Computed values

K2CuTaSe4 in Fddd, No. 70; r2SCAN+rVV10; volume: 28.5 Å³/atom; vs expt.: volume = 28.92 Å³/atom (293 K, diffraction)
β-K2CO3 in C2/c, No. 15; DD-RSH-CAM; computed band gap: 8.80 eV